Calculated properties

Task: estimate the r2SCAN+rVV10 result for orthorhombic Pb3ZrTi2O9 [Cmm2, No. 35] (at 5 GPa).
Answer: computed minimum direct band gap 2.813 eV

Task: estimate the rev-vdW-DF2 result for Mn4SeTe3 [Pmm2].
Answer: computed minimum direct band gap 0.564 eV

Experiment gives unstrained SnSe2 (CdI2 type (C6), P-3m1) a smallest direct gap of 1.62 eV (direct transition, optical absorption).
Q: What does HSE06@PBE give for 1T-tin(IV) selenide [P-3m1, No. 164] (-3% uniaxial strain along [1-100])?
A: The computed minimum direct band gap is 1.747 eV.

Q: What does optB88-vdW give for cubic Ca2ZrPbO6 [Fm-3m, No. 225]?
A: The computed minimum direct band gap is 2.953 eV.

In experiments on SrHfO3 (Pnma), the band gap is 6.1 eV (film, spectroscopic ellipsometry).
Q: What does PBE0@PBE give for tetragonal strontium hafnate [P4/mbm, No. 127] (-4.5% biaxial strain in the (110) plane, other dimensions held)?
A: The computed minimum direct band gap is 6.184 eV.

In experiments on Ta2O5 (Amm2) at ambient pressure, the band gap is 4.0 eV (powder, diffuse reflectance).
Task: estimate the HSE06@PBE result for tetragonal tantalum(V) oxide [I4/mmm, No. 139] (at 2.5 GPa).
Answer: computed minimum direct band gap 3.508 eV

Task: estimate the LDA result for tetragonal In2AlAs3 [I-4m2, No. 119] (-1% uniaxial strain along [110]) (remark: doubtful: the gap is so narrow that the bands may be crossed or inverted).
Answer: computed minimum direct band gap 0.059 eV

Q: What does GW (G0W0@PBE) give for rhombohedral AgCu3O2 [R-3m, No. 166] (at 4 GPa) (remark: doubtful: the step to a band edge, which was taken from another method's bands, may not hold here)?
A: The computed minimum direct band gap is 1.458 eV.

Q: What does GW (G0W0@PBE) give for HfZrTiSiO8 [I-4m2] (-1% biaxial strain in the (110) plane)?
A: The computed minimum direct band gap is 5.938 eV.

Q: What does BLYP give for Lu2Ge2O5 [P-3m1]?
A: The computed minimum direct band gap is 1.140 eV.

When unstrained SiO2 (P42/mnm) is measured, the optical gap is 8.75 eV (single crystal, 290 K, optical absorption threshold).
Q: What does AM05 give for alpha-quartz silicon dioxide (+3% uniaxial strain along [1-100], other dimensions held)?
A: The computed minimum direct band gap is 6.032 eV.

Task: estimate the PBEsol+D3(BJ) result for alpha-cesium lead trichloride.
Answer: computed minimum direct band gap 1.737 eV

Task: estimate the PBE result for monoclinic SiGe2N4 [P2_1/m, No. 11] (+3% biaxial strain in the (010) plane).
Answer: computed minimum direct band gap 2.203 eV

Task: estimate the PBE result for trigonal LaYAl2O6 [P-3m1, No. 164].
Answer: computed minimum direct band gap 3.644 eV

Q: What does LDA give for monoclinic cesium strontium bromide [Cm, No. 8] (on the lattice of CsSrI3) (remark: doubtful: the cells may differ in a second way, such as a distortion that only some of them made, so their differences needn't come from the stated change)?
A: The computed minimum direct band gap is 4.036 eV.

Task: estimate the HSE06 result for calcite-type ScBO3 [R-3c] (on the lattice of InBO3).
Answer: computed minimum direct band gap 6.073 eV